DFT results

VAl3N4 [P63/mmc], (10-10) slab by r2SCAN -> surface energy 2.1 J/m^2
Cu3Mg [R3m] by r2SCAN -> E_f -0.1 eV atom⁻¹
La3O4HSe [R-3m] by optB86b-vdW -> theoretical direct band gap 2.35 eV
Sc3Ti2Ge3 [P63/mcm], (11-22) surface by r2SCAN -> surface energy 1.6 J/m^2
Ag8Pt17Ni10Mg [P-3m1] by r2SCAN (remark: the magnetic order is undecided) -> net magnetization 0.0 μ_B/atom
Zn2PtTa4 [P6222], (10-10) slab by r2SCAN -> surface energy 2.5 J/m^2
CdBiO2Br [Amm2], (001) slab by r²SCAN+D4 (remark: may be polar) -> surface energy 0.8 J/m^2
Au4Ta3 [I4/mmm], (001) slab by PBEsol -> surface energy 1.3 J/m^2
AgCu2AsS4 [Pmn21] by HSE06 -> mean atomic volume 20 Å^3/atom
CdZn2Sn3N6 [Pna21], (010) surface by r²SCAN+rVV10 -> surface energy 1.8 J/m^2
SnAl23B8N32 [P1] by r2SCAN -> r2SCAN electronic dielectric constant 4.66
Be3SrO4 [P-62c], (10-10) slab by the study of adsorption in HSE06 (starting from r²SCAN's structures) -> E_ad of F using HSE06 1.38 eV
Ta8AsS [P4mm] by r2SCAN -> elastic shear modulus 68 GPa, E-modulus 172 GPa
Li2WO4 [R-3], (21-31) surface by r2SCAN -> ionization energy 7.3 eV
chalcopyrite CuBSe2 [I-42d], (110) surface by r2SCAN -> ionization energy 5.3 eV
Al7Ta4Hf2 [R-3m] by r2SCAN (remark: the magnetic order is undecided) -> net magnetization 0.0 μ_B/atom
ZrSc2Ge3 [Cmcm], (113) slab by r2SCAN -> surface energy 1.2 J/m^2
RbNb3Mo2O14 [R-3m] by HSE06 -> net magnetization 0.0 μ_B/atom
Sc4HfSiO20As4 [Imma], Va_O (q = 0) by r2SCAN -> change in net magnetic moment per vacancy 0.00 μ_B
LiCu3SiTe2Se2 [Pnma] by HSE06 -> theoretical direct band gap 1.56 eV
MgCaSrBaSi2O8 [P3m1] by a fit to the RPA's screening (on r²SCAN's bands) -> inverse range of the dielectric screening 1.43 Å⁻¹
U2CaSrO8 [P21/m] by r2SCAN -> elastic shear modulus 60 GPa, E-modulus 159 GPa
Sc6Cs2GeTe8 [P-31m] by r²SCAN+rVV10, with faces that a learned potential relaxed and DFT didn't -> 5 nm particle formation energy from slabs optimized with a machine learning potential rather than DFT -1.278 eV atom⁻¹
Al2Mg4CaLi2N6 [P-1] by PBEsol ΔSCF, scaled to measurement -> predicted lowest Ce³⁺ 4f → 5d excitation energy 1.95 eV
Hf10Ge7 [P-31m], (0001) surface by r2SCAN -> surface energy 1.8 J/m^2
dysprosia [Pbcn] by r2SCAN -> mass density 8.83 g/cm3, energy above the convex hull of competing phases 63 meV/atom; vs experimental value: Dy2O3 (Ia-3): density 8300 kg/m³
SnAl4O8 [P-1] by r2SCAN -> mean atomic volume 10 Å^3/atom
Pt3Sc2Sm3 [P63/mcm] by r2SCAN -> elastic shear modulus 20 GPa, E-modulus 56 GPa
TiZr5GeN2Te [Pmmn] by PBEsol -> elastic shear modulus 85 GPa, E-modulus 216 GPa
Pt2Y2O7 [Fd-3m], Sr_Y by r²SCAN, against HSE06's band edges -> E_A − E_V of the dopant 0.54 eV, distance of the deepest charge transition level from the closer band edge 0.54 eV
TaZrRa2O6 [R-3m] by r2SCAN -> compression modulus 173 GPa
VBO4 [P3121] by r2SCAN -> elongation of the equilibrium morphology 1.46, flatness of the Wulff construction 1, dominant facet family's share of the equilibrium crystal shape (ECS) area 47 %, average surface energy γ_avg of the Wulff particle 0.47 J/m^2, formation energy of a 5 nm nanoparticle -2.452 eV atom⁻¹, equilibrium crystal shape (ECS) sphericity Ψ 0.90